When YNi2Si2 (I4/mmm) (-2% biaxial strain in the (110) plane) is calculated with HSE06 hybrid DFT, the mean atomic volume is 14.4 A^3/atom. When unstrained YNi2Si2 (I4/mmm) is measured, the volume is 14.97 Å³/atom (diffraction).
When Zn₆S₅Se (P3m1, trigonal) is calculated with PET-MAD-S 1.6 (machine-learned potential), the mean atomic volume is 20.1 A^3/atom.
We ran MS-PBEl on Al₃AsSb₂ (P3m1, trigonal) (under 2 GPa) and found that its mean atomic volume is 26.9 A^3/atom.
When ordered Mg₀.₂Cd₀.₈Se (I4̄m2, tetragonal) is calculated with PET-OMAD-S (machine-learned potential), the mean atomic volume is 27.7 A^3/atom.
We ran LAK on KPF₆ (R3̄, rhombohedral) and found that its mean atomic volume is 12.1 A^3/atom. In experiments on KPF6 (Pa-3), the volume is 14.32 Å³/atom (diffraction).
When GeSi9 (R3m) is calculated with HSE06 hybrid DFT, the mean atomic volume is 20.4 A^3/atom.
When Zr₃Sn₂S₅Se₅ (P3m1, trigonal) is calculated with rVV10, the mean atomic volume is 24.9 A^3/atom.
When Zr₂MoC (P6̄m2, hexagonal) is calculated with HISS, the mean atomic volume is 16.6 A^3/atom.
We ran HSEsol on ordered Hg₀.₅Zn₀.₅SnBi₂ (I4̄, tetragonal) and found that its mean atomic volume is 35.2 A^3/atom.
When YCo3B2 (P6/mmm) (at 20 GPa) is calculated with TM, the mean atomic volume is 9.8 A^3/atom. When YCo3B2 (P6/mmm) at ambient pressure is measured, the volume is 11.01 Å³/atom (diffraction).
We ran r2SCAN meta-GGA on ordered Mg₀.₇₅Hg₀.₂₅Te (Pm, monoclinic) and found that its mean atomic volume is 34.2 A^3/atom.
We ran DFT (PBEsol) on ordered ZnGePSb₀.₅As₀.₅ (P1, triclinic) and found that its mean atomic volume is 22.2 A^3/atom.
When Sn₂AsTe (R3̄m, rhombohedral) is calculated with HSE06 hybrid DFT, the mean atomic volume is 27.2 A^3/atom.
When Ga₂AlNP₂ (I4̄m2, tetragonal) is calculated with PET-OMAD-S+D3(BJ) (machine-learned potential), the mean atomic volume is 16.5 A^3/atom.
We ran r2SCAN meta-GGA on Na2SrGeCl6 (R3) and found that its mean atomic volume is 27.0 A^3/atom.
We ran r2SCAN meta-GGA on TaW3 (Immm) (-2% biaxial strain in the (001) plane) and found that its mean atomic volume is 16.0 A^3/atom.
We ran r2SCAN meta-GGA on YCuZnAl (R3m) and found that its mean atomic volume is 18.6 A^3/atom.
When GaSeI (C2/m, monoclinic) is calculated with r²SCAN+D3(BJ), the mean atomic volume is 31.9 A^3/atom.
We ran r2SCAN meta-GGA on MgCuAgSiSe₄ (I4̄, tetragonal) and found that its mean atomic volume is 23.5 A^3/atom.
We ran SCAN+rVV10 on AlB2-type YSi₂ (+1.2% uniaxial deformation along [11̄00]) and found that its mean atomic volume is 18.7 A^3/atom. Experimentally, unstrained YSi2 (P6/mmm) has a volume of 17.53 Å³/atom (diffraction).
We ran vdW-DF2 on Rb3ClBr2 (Immm) and found that its mean atomic volume is 40.9 A^3/atom.
When ZnIn₂SnN₄ (Pmm2, orthorhombic) is calculated with r2SCAN meta-GGA, the mean atomic volume is 14.6 A^3/atom.
We ran TPSS on Nb₂VMo (Fm3̄m, cubic) and found that its mean atomic volume is 16.1 A^3/atom.
When LiO (P6̄2m, hexagonal) (+1% uniaxial deformation along [11̄00]) is calculated with optB88-vdW, the mean atomic volume is 8.5 A^3/atom. When unstrained LiO (P63/mmc) is measured, the volume is 8.37 Å³/atom (diffraction).